Simulation summary

| crystal | symmetry | case | theory | computed electronic band gap [eV] | measured |
|---|---|---|---|---|---|
| KC2N2I | C2/m, no. 12 | uniaxially strained by +1% along [010] | DD-RSH-CAM | 7.85 | - |
| CsScH2P2O8 | P21/c, no. 14 | [100] axis strained by +4.5%, remaining dimensions unchanged | vdW-DF-C09 | 4.70 | - |
| Lu3O | P63/mcm, no. 193 | +1.6% equibiaxial strain in (10-10), other strain components zero | r2SCAN | 0.00 | - |
| YRuZn4 | F-43m, no. 216 | - | MS2 | 0.00 | - |
| Co5PtNi2 | I4/mmm | - | HSEsol | 0.00 | - |
| Sc4Pt3Zn | P4/mmm | +0.8% biaxial strain in the (001) plane | PBEsol | 0.00 | - |
| AlW4Mo5 | P4/mmm, no. 123 | - | HSE06 | 0.00 | - |
| C12H7NO3 | P-1, no. 2 | P = 3 GPa | LDA | 1.71 | - |
| anticotunnite Mg2Ge | - | -0.8% (001) biaxial strain | HSE06 | 0.00 | unstrained Mg2Ge (CaF2 type, Fm-3m): band gap 0.57 eV (indirect, optical) |
| CaIn2 | R-3m, no. 166 | - | WC | 0.00 | - |
| FeAl | Pm-3m, no. 221 | +4.5% [001]/[110] shear strain | r2SCAN+SOC | 0.00 | unstrained FeAl (Pm-3m): band gap 0 eV (metallic, no gap) |
| montroydite (HgO) | - | uniaxially strained by +1.5% along [100] | rev-vdW-DF2 | 0.97 | unstrained HgO (montroydite, Pnma): band gap 1.9 eV |